Crystal	Space group	System	Theory	Remark	Result	experimental value
In₂PbS₄	Pnma, no. 62	(201) slab	DFT-r2SCAN	-	surface energy γ 0.5 J m⁻²	-
alpha-GeTe	R3m, no. 160	-	r2SCANh	-	magnetic moment 0.0 Bohr magnetons per atom	-
CaIrO3-type Al2O3	Cmcm	-	DFT-HSE06	-	theoretical smallest valence-to-conduction band separation at the same k-point 6.55 eV	Al2O3 (R-3c): band gap 9.0 eV
Nb12InSn3	Pmmm	(103) surface	DFT-PBEsol	-	surface energy γ 2.2 J m⁻²	-
PbCuDy	P6₃mc, no. 186	-	DFT-r2SCAN	-	mean atomic volume 22 Å³/atom	-
NaSb	P2₁/c, no. 14	(100) slab	r2SCAN+rVV10	-	VBM depth below vacuum 3.6 eV	-
Ga4As3P	P-43m	(110) surface	DFT-r2SCAN	-	surface energy γ 0.8 J m⁻²	-
Rh2UO6	P42/mnm	-	DFT-r2SCAN	-	density ρ 8.43 g cm⁻³; ΔE vs. competing phases -43 meV atom⁻¹; atomisation energy per atom 5.70 eV/atom	-
KSr₄B₃O₉	Ama2, no. 40	(111) slab	DFT-r2SCAN	may be polar	surface energy γ 1.0 J m⁻²	-
Sc2PtSi	Fm-3m	-	DFT-r2SCAN	-	mean atomic volume 18 Å³/atom	-
Ni7AlS16	R-3	-	DFT-r2SCAN	the magnetic order is undecided	maximum local moment m_max 1.31 μB; saturation magnetisation μ_0M_s 0.06 T; magnetic energy difference ΔE = E_other − E_FM (lowest-energy other order) -65 meV per magnetic atom	-
Sc2Si3O9	P63/mcm	-	DFT-r2SCAN	-	static dielectric constant ε_0 10	-
vysotskite (PdS)	-	-	DFT-r2SCAN	-	bulk modulus 124 GPa	-
W₈Al₇MnO₃₂	Cm, no. 8	-	r2SCAN+U	-	density ρ 7.69 g cm⁻³; ΔE vs. competing phases 24 meV atom⁻¹	-
ZrHf₂N	C2/c, no. 15	(310) slab	DFT-r2SCAN	-	E_vac − E_F 3.9 eV	-
Hf2RuOs	Fm-3m	(110) surface	DFT-r2SCAN	-	surface energy γ 2.7 J m⁻²	-
IrLa₆O₁₂	R3̄, no. 148	-	r2SCAN+rVV10	-	shear modulus 53 GPa; Young's modulus E 140 GPa	-
HoClF2	Pnma	(210) surface	band alignment in G0W0 (on r2SCAN's bands)	4f levels left out	E_vac − E_VBM (G0W0, lowest-energy surface) 10.14 eV; G0W0 electron affinity of the most stable surface 1.41 eV	-
GaBeCuSe₃	C222₁, no. 20	(310) slab, slab: large	the study of adsorption in HSE06+D4 (starting from r2SCAN's structures)	at this coverage	H* adsorption energy ΔE_ads (hybrid DFT, HSE06+D4) 0.69 eV	-
Ti6Ga2N	P-3m1	(10-10) surface	DFT-r2SCAN	-	surface energy γ 1.9 J m⁻²	-
ordered Cd₀.₇₅Zn₀.₂₅Se	I4̄2m, no. 121	-	r2SCAN+rVV10	-	mean atomic volume 27 Å³/atom	-
Tm₂CaSe₄	Pnma, no. 62	-	DFT-HSE06	4f moments left out	magnetic moment 0.0 Bohr magnetons per atom	-
Ca₄Sb₂O₉	P3̄c1, no. 165	-	a fit to the RPA's screening (on r2SCAN's bands)	-	inverse screening radius 1.41 Å⁻¹	-
Al₃Ir	P6₃/mmc, no. 194	(101̄0) slab	DFT-r2SCAN	-	E_vac − E_F 3.7 eV	-